Compound  Space group  Case  Theory  Result  measured
Sn3HgS4  Cmmm  -  PET-OMat-S (machine-learned potential)  cell volume per atom 24 Å3/atom  -
Al2Na2S3Se  P1  -  HSE06+BSE  589 nm refractive index with excitonic contributions included 2.246  -
copper aluminium disulphide  Pm  under 0.5 GPa  MACE-MPA-0+D3(BJ) (machine-learned potential)  cell volume per atom 18 Å3/atom  CuAlS2 (I-42d) at ambient pressure: volume 18.57 Å³/atom (diffraction)
Ag2GdSi2  I4/mmm  -  PET-OMat-S (machine-learned potential)  highest zone-center phonon frequency of the computed cell 460.5 cm^-1  -
RuWCN  I41md  -  PBEsol  calculated bandgap energy 0.0 eV  -
A15 Mo3Pt  Pm-3n  -  PET-OMAD-S (machine-learned potential)  Hill-averaged shear modulus G_H 97.90 GPa; polycrystalline Young's modulus (Hill) 261.9 GPa; c11 474.4 GPa; c12 165.8 GPa; c44 71.58 GPa; ν_VRH 0.338  -
WMoIrRu  Pmmm  -  r2SCAN  cell volume per atom 15 Å3/atom  -
Ag2Al2Se3Te  C2  -  DD-r2SCANH  calculated bandgap energy 2.6 eV  -